DFT results

Compound  Space group  Case  Theory  Remark  Result  observed
ordered K0.25Na0.75I  Pm-3m  Se incorporated on the I sublattice (Se_{I}) (next to 6 Na), substitution level 1/16  r2SCAN  doubtful: the run may have ended in a false, metastable or unconverged electronic or spin state  theoretical energy gap between occupied and unoccupied states 0.000 eV  -
indium monotelluride (InTe)  R3m  free-standing 2D crystal, 1L  PBE+D3(BJ)  -  cleavage energy Ecl 0.31 J/m2  -
tricobalt tetrasulfide (Co3S4)  Fd-3m  -  TPSS  doubtful: it includes the strain energy of another functional's geometry  formation energy -0.38 eV atom⁻¹  formation enthalpy = -347.5 kJ/mol (linnaeite, 298 K)
FeNi2  I4/mmm  Pt substituting for Fe, 1 in 9  r2SCAN  doubtful: it includes the strain energy of another functional's geometry  substitution energy E_sub -0.32 eV  -
CoRhRu  P3m1  -  PBEsol  doubtful: the cell and its end members may not have kept one structure  formation energy referenced to the P-3m1 phases of RuCo2 and RuRh2 20.29 meV per atom  -
MnP-type platinum silicide  -  -  CHGNet 0.3.0 (machine-learned potential)  -  atomic volume 15.6 A^3/atom  volume = 14.79 Å³/atom (diffraction)
HgMg4ZnS4Se2  Cm  I substituting for S (site 1 of 4), 1 in 8  r2SCAN  -  unit-cell edge length a 21.37 Å; unit-cell edge length b 4.151 Å; lattice constant c 6.729 Å; avg. dopant–NN distance (4 neighbors) 2.907 Å; atomic volume change ΔΩ/Ω0 4.575 %  -
ordered W0.5Mo0.5N  P3m1  (11-20) surface, 4.4 Å thick  PBE  doubtful: it includes the strain energy of another functional's geometry  E_surf 1.38 J/m2  -